## smithsonite (zinc(II) carbonate), -3.6% axial strain in the [0001] direction
GW (G0W0 from PBE) results
calculated VBM–CBM gap: 6.3 eV

## ZnCuSe2 (R3m, No. 160)
r2SCAN results
lattice parameter along the a axis: 3.915 Å
cell parameter along the c axis: 19.36 Å
D_calc: 5.558 g/cc
average nearest-neighbor distance: 2.396 Å

## Pt2Te2SeS (Pm, No. 6)
PET-MAD-S 1.6 (machine-learned potential) results
Hill-averaged shear modulus GH: 23.31 GPa
VRH Young's modulus: 58.38 GPa
Poisson's ratio (Hill): 0.253
longitudinal sound velocity vl (polycrystalline): 2.809 km s⁻¹
shear sound speed (polycrystalline): 1.616 km s⁻¹
Debye characteristic temperature from elastic data: 186.7 K

## bismuth orthovanadate (BiVO4) (P4/nbm, No. 125), +2.4% axial strain in the [100] direction
MACE-MPA-0 (machine-learned potential) results
volume per atom: 13 Å³/atom
experiment: unstrained BiVO4 (Pbcn): volume = 13.51 Å³/atom (diffraction)

## MoHg6 (Fm-3m)
PBEsol results
enthalpy of formation: 0.2 eV/atom

## Re6Pb2MnO18 (R-3m)
PBE+U results
magnetic moment: 0.3 μB/atom

## strontium aluminum tantalate (Sr2AlTaO6) (P4/mmm, No. 123), [001]–[100] shear strain: +1.2%
PET-OMat-S (machine-learned potential) results
ΔE vs. the undeformed cell: 0.608 meV/atom
τ: 1.314 GPa

## Cs2Ni2As2O7 (Imm2)
r2SCAN results
magnetic moment: 0.0 μB/atom

## NbTi4Zr2N7 (R-3m, No. 166)
LDA results
electronic DOS in a window of about ±0.4 eV centered on the Fermi energy: 0.404 states/eV per atom

## WCoP (Pnma, No. 62), +1.2% (001) biaxial strain
PBEsol results
electronic DOS in a window of about ±0.4 eV centered on the Fermi energy: 0.633 states/eV per atom

## manganese thiophosphate (MnPS3) (C2/m, No. 12), -1.6% (001) biaxial strain
rev-vdW-DF2 results
magnetic moment: 0.0 μB/atom

## cubic gallium(III) arsenide, -3% axial strain in the [001] direction
Tersoff (force field) results
volume per atom: 22 Å³/atom
experiment: unstrained GaAs (F-43m): volume = 22.59 Å³/atom (diffraction)

## Sn2NiCu5 (Pmm2, No. 25), +0.8% axial strain in the [010] direction
SevenNet-0 (machine-learned potential) results
volume per atom: 14 Å³/atom

## NbHfSe4 (R-3m, No. 166), under an applied pressure of 6 GPa
rev-vdW-DF2 results
volume per atom: 19 Å³/atom

## AlScMgO4 (R3m, No. 160), -0.8% axial strain in the [11-20] direction
rigid-ion Morse (force field) results
ΔE vs. the undeformed cell: 0.365 meV/atom
axial stress under uniaxial loading (tensile positive): -1.401 GPa

## high-temperature hexagonal CsCuCl3 (P63/mmc), at 1 GPa
PBE results
lattice parameter along the a axis: 7.176 Å
cell parameter along the c axis: 5.959 Å
D_calc: 3.785 g/cc
average nearest-neighbor distance: 2.675 Å
minimum first-shell coordination distance d_min of Cl: 2.447 Å
largest Cl–ligand distance in the first coordination shell: 2.447 Å
experiment: CsCuCl3 (α, P63/mmc) at ambient pressure: a = 7.229, c = 6.149 Å (single crystal, 470 K, X-ray diffraction)

## Mo2SeTe3 (P21/m)
r²SCAN+D3(BJ) results
minimum first-shell coordination distance d_min of Mo: 2.509 Å
largest Mo–ligand distance in the first coordination shell: 2.862 Å

## Sn2Ge2SSe3, two-dimensional crystal, in-plane εxx = εyy = +1%
HSEsol results
calculated Eg^dir: 1.593 eV

## VMo2WS8 (Pmm2, No. 25), +3% (001) biaxial strain
PBE+D3(BJ) results
volume per atom: 18 Å³/atom

## Ti3Hf2CN4 (R3m, No. 160), -2% (0001) biaxial strain
PBE results
calculated VBM–CBM gap: 0.0 eV

## Li4AsH (I41/a), -1.5% uniaxial strain along [001]
HSE06@PBE results
calculated VBM–CBM gap: 1.5 eV

## scotlandite (lead(II) sulfite), +2.25% (010) biaxial strain
LAK results
mh* (harmonic average over directions): 2.873 m_e

## ZnCdMgTe3 (P3m1, No. 156)
PBE results
volume per atom: 33 Å³/atom

## NbTiBa2S6 (P-3m1, No. 164), -2.4% axial strain in the [1-100] direction
CHGNet 0.3.0 (machine-learned potential) results
remark: doubtful: this method may have relaxed the cell to another structure than the given one
volume per atom: 24 Å³/atom